Computed values

compound, space group, system, method, remark, result, experimental value
nickel tin antimonide Ni₄SnSb, P4mm, -, r²SCAN, -, elastic constant C33 260.6 GPa; elastic constant C44 44.57 GPa; Poisson's ratio (Hill average) 0.346; longitudinal speed of sound in a polycrystal 4.814 km/s; transverse speed of sound in a polycrystal 2.337 km/s; elastic Debye temperature 322.8 K, -
tungsten molybdenum germanide W₄MoGe₃, I4/mcm, on the lattice of Nb4MoGe3, r²SCAN, -, elastic constant C33 259.1 GPa; elastic constant C44 53.63 GPa; Poisson's ratio (Hill average) 0.325; longitudinal speed of sound in a polycrystal 4.335 km/s; transverse speed of sound in a polycrystal 2.207 km/s; elastic Debye temperature 290.4 K, -
Sr₅Pd intermetallic, P4/mmm, -, GGA-PBEsol, -, elastic constant C33 30.11 GPa; elastic constant C44 9.53 GPa; Poisson's ratio (Hill average) 0.294; longitudinal speed of sound in a polycrystal 2.863 km/s; transverse speed of sound in a polycrystal 1.546 km/s; elastic Debye temperature 148.4 K, -
ordered Sr₀.₂₅Ca₀.₇₅Cu, P3m1, -, r²SCAN, -, elastic constant C33 37.46 GPa; elastic constant C44 8.51 GPa; Poisson's ratio (Hill average) 0.306; longitudinal speed of sound in a polycrystal 3.703 km/s; transverse speed of sound in a polycrystal 1.957 km/s; elastic Debye temperature 215.6 K, -
Rb₂ZnCl₂Br₂, I4/mmm, -, GGA-PBEsol, -, elastic constant C33 34.92 GPa; elastic constant C44 3.86 GPa; Poisson's ratio (Hill average) 0.322; longitudinal speed of sound in a polycrystal 2.850 km/s; transverse speed of sound in a polycrystal 1.462 km/s; elastic Debye temperature 157.9 K, -
CsMg₄SbP₂, P4/mmm, -, HSE, -, elastic constant C33 40.19 GPa; elastic constant C44 5.57 GPa; Poisson's ratio (Hill average) 0.273; longitudinal speed of sound in a polycrystal 3.897 km/s; transverse speed of sound in a polycrystal 2.176 km/s; elastic Debye temperature 238.3 K, -
AuAlGeSe₄, I4̄, on the lattice of AuAlSiSe4, HSE, -, elastic constant C33 64.91 GPa; elastic constant C44 28.88 GPa; Poisson's ratio (Hill average) 0.282; longitudinal speed of sound in a polycrystal 3.501 km/s; transverse speed of sound in a polycrystal 1.930 km/s; elastic Debye temperature 221.1 K, -
strontium gold arsenide SrAuAs, P6̄m2, -, HSE, -, elastic constant C33 88.48 GPa; elastic constant C44 22.95 GPa; Poisson's ratio (Hill average) 0.272; longitudinal speed of sound in a polycrystal 3.619 km/s; transverse speed of sound in a polycrystal 2.024 km/s; elastic Debye temperature 229.1 K, -
Zr₅Zn intermetallic, P4/mmm, -, GGA-PBEsol, -, elastic constant C33 125.1 GPa; elastic constant C44 52.69 GPa; Poisson's ratio (Hill average) 0.352; longitudinal speed of sound in a polycrystal 4.558 km/s; transverse speed of sound in a polycrystal 2.181 km/s; elastic Debye temperature 265.1 K, -
ZrAgAl intermetallic, P6̄2m, -, HSE, -, elastic constant C33 177.6 GPa; elastic constant C44 78.46 GPa; Poisson's ratio (Hill average) 0.278; longitudinal speed of sound in a polycrystal 5.500 km/s; transverse speed of sound in a polycrystal 3.050 km/s; elastic Debye temperature 380.9 K, -
Zr₃Ta₃In₂ intermetallic, I4mm, on the lattice of Ta3Nb3In2, r²SCAN, -, elastic constant C33 219.8 GPa; elastic constant C44 93.95 GPa; Poisson's ratio (Hill average) 0.331; longitudinal speed of sound in a polycrystal 4.840 km/s; transverse speed of sound in a polycrystal 2.434 km/s; elastic Debye temperature 305.7 K, -
yttrium titanium nitride Y₅Ti₃N₈, R3̄m, -, GGA-PBEsol, -, elastic constant C33 411.5 GPa; elastic constant C44 159.2 GPa; Poisson's ratio (Hill average) 0.211; longitudinal speed of sound in a polycrystal 8.248 km/s; transverse speed of sound in a polycrystal 4.994 km/s; elastic Debye temperature 714.7 K, -
GaAl₄N₂As₃, I4̄m2, -, HSE, -, elastic constant C33 146.1 GPa; elastic constant C44 67.32 GPa; Poisson's ratio (Hill average) 0.271; Vickers hardness (empirical estimate) 8.841 GPa; longitudinal speed of sound in a polycrystal 6.681 km/s; transverse speed of sound in a polycrystal 3.743 km/s, -
ZrP₂O₆H₂, P3̄m1, -, rev-vdW-DF2, -, elastic constant C33 20.01 GPa; elastic constant C44 12.17 GPa; Poisson's ratio (Hill average) 0.239, -
TaW₄Cr₄ intermetallic, I4/mmm, -, r²SCAN, -, elastic constant C33 487.5 GPa; elastic constant C44 105.8 GPa; Poisson's ratio (Hill average) 0.308; longitudinal speed of sound in a polycrystal 5.537 km/s; transverse speed of sound in a polycrystal 2.915 km/s; elastic Debye temperature 400.7 K, -
Ga2O3, P63/mmc, -, HSE, -, elastic constant C33 348.9 GPa; elastic constant C44 103.7 GPa; Poisson's ratio (Hill average) 0.326; longitudinal speed of sound in a polycrystal 7.359 km/s; transverse speed of sound in a polycrystal 3.743 km/s; elastic Debye temperature 576.1 K, "Ga2O3 (C2/m): Poisson's ratio 0.31 (single crystal, resonant ultrasound spectroscopy), Debye temperature 738 K"
B₂AsBi, R3m, on the lattice of B2AsSb, GGA-PBEsol, -, elastic constant C33 309.4 GPa; elastic constant C44 78.45 GPa; Poisson's ratio (Hill average) 0.240; longitudinal speed of sound in a polycrystal 5.621 km/s; transverse speed of sound in a polycrystal 3.287 km/s; elastic Debye temperature 433.6 K, -
yttrium tin carbide Y₂SnC, P6₃/mmc, -, r²SCAN, -, elastic constant C33 173.7 GPa; elastic constant C44 53.93 GPa; Poisson's ratio (Hill average) 0.232; longitudinal speed of sound in a polycrystal 5.252 km/s; transverse speed of sound in a polycrystal 3.103 km/s; elastic Debye temperature 362.6 K, -
Pt₅Sn₂ intermetallic, P4/mmm, -, HISS, -, elastic constant C33 254.8 GPa; elastic constant C44 96.74 GPa; Poisson's ratio (Hill average) 0.341; longitudinal speed of sound in a polycrystal 4.245 km/s; transverse speed of sound in a polycrystal 2.084 km/s; elastic Debye temperature 269.7 K, -
AlB₄N₅, I4̄, -, r²SCAN, -, elastic constant C33 638.3 GPa; elastic constant C44 339.2 GPa; Poisson's ratio (Hill average) 0.175; Vickers hardness (empirical estimate) 42.41 GPa; longitudinal speed of sound in a polycrystal 14.32 km/s; transverse speed of sound in a polycrystal 8.990 km/s, -
Cs₂SnCl₄I₂, I4/mmm, -, r²SCAN, -, elastic constant C33 13.03 GPa; elastic constant C44 7.51 GPa; Poisson's ratio (Hill average) 0.278; longitudinal speed of sound in a polycrystal 2.214 km/s; transverse speed of sound in a polycrystal 1.228 km/s; elastic Debye temperature 122.6 K, -
nickel tungsten antimonide NiWSb₂, P6₃/mmc, -, HSE, -, elastic constant C33 235.2 GPa; elastic constant C44 121.7 GPa; Poisson's ratio (Hill average) 0.287; longitudinal speed of sound in a polycrystal 4.728 km/s; transverse speed of sound in a polycrystal 2.584 km/s; elastic Debye temperature 325.1 K, -
TiNBr (titanium nitride bromide), R3̄m, -, DFT-LDA, -, elastic constant C33 51.63 GPa; elastic constant C44 9.32 GPa; Poisson's ratio (Hill average) 0.305, -
Ni₂PdIn₄ intermetallic, R3̄m, -, GGA-PBEsol, -, elastic constant C33 115.3 GPa; elastic constant C44 50.54 GPa; Poisson's ratio (Hill average) 0.402; longitudinal speed of sound in a polycrystal 3.819 km/s; transverse speed of sound in a polycrystal 1.546 km/s; elastic Debye temperature 195.8 K, -
ordered ZrSi₀.₅Ge₀.₅O₄, I4̄m2, -, GGA-PBEsol, -, elastic constant C33 447.0 GPa; elastic constant C44 91.31 GPa; Poisson's ratio (Hill average) 0.310; longitudinal speed of sound in a polycrystal 8.173 km/s; transverse speed of sound in a polycrystal 4.285 km/s; elastic Debye temperature 635.1 K, -
MgSc₂CSn, P4/mmm, -, BEEF-vdW, -, elastic constant C33 166.4 GPa; elastic constant C44 75.14 GPa; Poisson's ratio (Hill average) 0.171; longitudinal speed of sound in a polycrystal 6.561 km/s; transverse speed of sound in a polycrystal 4.134 km/s; elastic Debye temperature 513.9 K, -
Hg₂SiSe₄, I4̄2m, -, GGA-PBEsol, -, elastic constant C33 42.96 GPa; elastic constant C44 21.39 GPa; Poisson's ratio (Hill average) 0.303; longitudinal speed of sound in a polycrystal 2.733 km/s; transverse speed of sound in a polycrystal 1.454 km/s; elastic Debye temperature 160.7 K, -
KLuTe2, R-3m, on the lattice of KGdTe2, r²SCAN, -, elastic constant C33 41.35 GPa; elastic constant C44 17.12 GPa; Poisson's ratio (Hill average) 0.207; longitudinal speed of sound in a polycrystal 3.021 km/s; transverse speed of sound in a polycrystal 1.836 km/s; elastic Debye temperature 182.3 K, -
Sc₂O₃ (scandia), P6₃/mmc, -, GGA-PBEsol, -, elastic constant C33 246.3 GPa; elastic constant C44 80.00 GPa; Poisson's ratio (Hill average) 0.324; longitudinal speed of sound in a polycrystal 8.380 km/s; transverse speed of sound in a polycrystal 4.278 km/s; elastic Debye temperature 622.0 K, "Sc2O3 (Ia-3): Poisson's ratio 0.288 (polycrystal, 99.8% dense, ultrasonic pulse-echo), longitudinal speed of sound 8.803 km/s (polycrystal, 99.8% dense, ultrasonic pulse-echo), transverse speed of sound 4.801 km/s (polycrystal, 99.8% dense, ultrasonic pulse-echo)"
SrNb₂O₆ (strontium metaniobate), P3̄1m, -, GGA-PBEsol, -, elastic constant C33 96.77 GPa; elastic constant C44 37.63 GPa; Poisson's ratio (Hill average) 0.316; longitudinal speed of sound in a polycrystal 5.729 km/s; transverse speed of sound in a polycrystal 2.974 km/s; elastic Debye temperature 409.0 K, -
barium hafnium oxide Ba₂HfO₄, I4/mmm, at 15 GPa, r²SCAN, doubtful: two programs disagree under PBEsol, elastic constant C33 327.1 GPa; Poisson's ratio (Hill average) 0.345; longitudinal speed of sound in a polycrystal 5.845 km/s, -
barium zinc phosphide BaZn₂P₂, P3̄m1, -, GGA-PBEsol, -, elastic constant C33 139.3 GPa; elastic constant C44 32.60 GPa; Poisson's ratio (Hill average) 0.247; longitudinal speed of sound in a polycrystal 4.863 km/s; transverse speed of sound in a polycrystal 2.818 km/s; elastic Debye temperature 335.6 K, -